crystal	space group	lab value	functional	K0 [GPa]
CrCo2	Cm	-	MACE-MPA-0 (machine-learned potential)	213
Ta2Au	C2/m	-	PET-OMat-S (machine-learned potential)	174
Hf3N4	Pnma	Hf3N4 (I-43d): bulk modulus 227 GPa (powder, compression measurements)	r²SCAN	219
Zr3Se2Te4	P-3m1	-	optB88-vdW	29